Ba3MoO6 (C2/m)
functional: r2SCAN+D3(BJ)-ATM
orientationally averaged effective hole mass (harmonic average): 1.861 m_0

Hf3N4 (R-3m)
functional: WC
remark: without LO-TO splitting
highest optical phonon frequency at Γ: 725 cm^-1

ordered Ba0.5Ca1.5Zn (P4mm)
functional: r²SCAN
heat of formation: -0.1 eV atom⁻¹

SrMg3Si2 (Pn-3m)
functional: PET-OMat-S (machine-learned potential)
bulk modulus: 45 GPa

Y6MoO12 (R-3), +4.5% shear strain between [11-20] and [1-100]
functional: HSE
calculated direct gap Eg,dir: 3.703 eV

ordered Mg0.5Zn0.5SiP2 (Cm)
functional: HSE
cell volume per atom: 20 Å³ per atom

Sr2N2H (C2/c)
functional: GGA-PBEsol
remark: without LO-TO splitting
highest optical phonon frequency at Γ: 1284 cm^-1

Cu3RhAl4 (Cmmm)
functional: PET-OMat-S (machine-learned potential)
remark: without LO-TO splitting
highest optical phonon frequency at Γ: 323 cm^-1

In2GaBSb2As2 (Pmm2)
functional: r²SCAN
crystallographic density Dx: 5.646 g/cm^3
mean distance to the closest neighbouring atom: 2.425 Å
cell parameter a: 4.112 Å
unit-cell parameter b: 8.339 Å
lattice constant c: 6.034 Å
average distance from the As site to its first coordination shell: 2.478 Å

AgSnGaF6 (P312), -2% biaxial strain in the (11-20) plane
functional: HSE
calculated direct gap Eg,dir: 4.493 eV

Zn4Si (I-42m)
functional: PET-OMat-S (machine-learned potential)
cell volume per atom: 18 Å³ per atom

Li2Ag2TiSe4 (C222)
functional: DFT-LDA
remark: doubtful: it includes the strain energy of another functional's geometry
heat of formation: -0.7 eV atom⁻¹

CaHfN2 (R-3m)
functional: r²SCAN
bulk modulus: 184 GPa

InGaAl2Sb4 (P-4m2)
functional: GGA-PBEsol
orientationally averaged effective hole mass (harmonic average): 0.085 m_0
VRH shear modulus G: 26.85 GPa
E_VRH: 68.42 GPa
elastic stiffness constant C11: 91.81 GPa
elastic stiffness constant C12: 22.00 GPa

wurtzite BeO (P63mc), -1% uniaxial strain along [1-100]
functional: r²SCAN
avg. transverse strain εT: 0.192 %

Mg5NiO6 (C2/m)
functional: r²SCAN
cell parameter a: 5.140 Å
unit-cell parameter b: 8.901 Å
lattice constant c: 5.138 Å
crystallographic density Dx: 4.139 g/cm^3
mean distance to the closest neighbouring atom: 2.094 Å
conventional unit cell angle β: 109.5 degrees

Cd3SnSe4 (Pm-3m)
functional: DFT-LDA
heat of formation: -0.5 eV atom⁻¹

Ba3In2O6 (I4/mmm)
functional: r²SCAN
cell parameter a: 4.203 Å
lattice constant c: 21.65 Å
crystallographic density Dx: 6.406 g/cm^3
mean distance to the closest neighbouring atom: 2.253 Å
expt.: a = 4.192, c = 21.689 Å (diffraction)

BaZnO2 (Cmcm)
functional: vdW-DF-cx
remark: doubtful: it includes the strain energy of another functional's geometry
heat of formation: -2.2 eV atom⁻¹

HfCrPt4 (Pmmm), on the lattice of HfMoPt4
functional: GGA-PBEsol
remark: without LO-TO splitting
highest optical phonon frequency at Γ: 195 cm^-1

ordered CuIn0.5Ga0.5Se2 (I-4), +2% uniaxial strain along [110], other dimensions held
functional: r²SCAN
softest optical mode frequency at q = 0 (negative if unstable): 60.65 cm^-1

Mo3Ni2 (C2/m)
functional: HSE
cell volume per atom: 13 Å³ per atom

ordered Mg0.4Cd0.4Hg0.2Te (R3m), at 3 GPa
functional: DFT-LDA
cell volume per atom: 31 Å³ per atom

LiYSSe (R3m)
functional: DFT-LDA
cell volume per atom: 20 Å³ per atom